DFT results

GGA-PBE gives nickel-site silver in NiTi martensite (under -1.5% of biaxial strain in the (010) plane, 8.33% Ag) a length of lattice vector a of 2.883 angstrom, a lattice parameter b of 4.158 angstrom, a lattice parameter c of 4.849 angstrom, an average of the 11 shortest interatomic distances from the doping site of 2.711 angstrom and a relative change in volume per atom of 1.775 %. GGA-PBE predicts that B1 CdS has a length of lattice vector a of 5.503 angstrom, a mass density of 5.759 g/cc, a mean NN distance of 2.751 angstrom and an average distance between Cd and its 6 nearest neighbours of 2.751 angstrom. In the lab, CdS (Fm-3m) shows a = 5.464 Å (powder). In the lab, CdS (phase not stated) shows a density of 4.82 g/cm³ (single crystal, hexagonal, class 6mm). GGA-PBE predicts that rock salt AgCl has a length of lattice vector a of 5.611 angstrom, a mass density of 5.390 g/cc, a mean NN distance of 2.805 angstrom and a minimum atomic pair distance r_min of 2.805 angstrom. In the lab, AgCl (Fm-3m) shows a = 5.55 Å (cubic) and a density of 5.56 g/cm³ (cerargyrite, given as specific gravity). GGA-PBEsol gives W₃Ge₂Si₄ (space group Fmm2, No. 42) a length of lattice vector a of 4.581 angstrom, a lattice parameter b of 13.75 angstrom, a lattice parameter c of 7.940 angstrom, a mass density of 10.75 g/cc, a mean NN distance of 2.604 angstrom and a minimum atomic pair distance r_min of 2.592 angstrom. rev-vdW-DF2 gives selenium-site bromine (site 3 of 4) in W₂SSe₂Te (space group P3m1, No. 156) (8.33% Br) a length of lattice vector a of 3.325 angstrom, a lattice parameter c of 26.41 angstrom, an average of the 3 shortest interatomic distances from the doping site of 2.682 angstrom and a relative change in volume per atom of 0.225 %. GGA-PBE predicts that W3MoO12 (space group P4mm) has a length of lattice vector a of 5.348 angstrom and a lattice parameter c of 8.046 angstrom. GGA-PBE gives RuCo₃Si₄ (space group R3, No. 146) a length of lattice vector a of 6.384 angstrom and a lattice parameter c of 7.872 angstrom. GGA-PBEsol gives molybdenum-site niobium in MoN₂ (space group P6₃/mmc, No. 194) (1 in 8) a length of lattice vector a of 2.899 angstrom, a lattice parameter c of 7.724 angstrom, an average of the 6 shortest interatomic distances from the doping site of 2.105 angstrom and a relative change in volume per atom of 0.993 %. LDA gives silicon-site aluminum in TaSi₃Ge₄ (space group P4̄3m, No. 215) (8.33% Al) a length of lattice vector a of 5.613 angstrom, an average of the 4 shortest interatomic distances from the doping site of 2.500 angstrom and a relative change in volume per atom of 0.293 %. GGA-PBE predicts that tetragonal LiInO₂ has a length of lattice vector a of 4.375 angstrom and a lattice parameter c of 9.517 angstrom. Experimentally, LiInO2 (I41/amd) has a = 4.316, c = 9.347 Å (tetragonal, α-LiFeO2 type, X-ray diffraction). GGA-PBEsol gives PbSnF4 (space group C2221) a length of lattice vector a of 7.172 angstrom, a lattice parameter b of 7.278 angstrom and a lattice parameter c of 8.067 angstrom. GGA-PBEsol predicts that Lu2PBi (space group R-3m) has a length of lattice vector a of 4.010 angstrom, a lattice parameter c of 20.77 angstrom, a mass density of 10.16 g/cc, a mean NN distance of 2.823 angstrom and a minimum atomic pair distance r_min of 2.748 angstrom. PBE+D3(BJ) gives selenium-site bromine (site 3 of 4) in W₃MoSe₄Te₄ (space group P3m1, No. 156) (1 in 12) a length of lattice vector a of 3.391 angstrom, a lattice parameter c of 26.53 angstrom, an average of the 3 shortest interatomic distances from the doping site of 2.662 angstrom and a relative change in volume per atom of 0.287 %. GGA-PBEsol gives ScAlN2 (space group R-3m) a length of lattice vector a of 3.033 angstrom, a lattice parameter c of 14.70 angstrom, a mass density of 4.252 g/cc, a mean NN distance of 2.111 angstrom and a minimum atomic pair distance r_min of 2.084 angstrom. GGA-PBEsol gives W2MoSi6 (space group C222) a length of lattice vector a of 4.572 angstrom, a lattice parameter b of 7.927 angstrom, a lattice parameter c of 6.588 angstrom, a mass density of 8.793 g/cc, a mean NN distance of 2.554 angstrom and a minimum atomic pair distance r_min of 2.547 angstrom. GGA-PBE predicts that aluminum-site germanium in zinc blende AlP (space group F4̄3m, No. 216) (1 in 27) has a length of lattice vector a of 5.502 angstrom, an average of the 4 shortest interatomic distances from the doping site of 2.395 angstrom and a relative change in volume per atom of -0.211 %.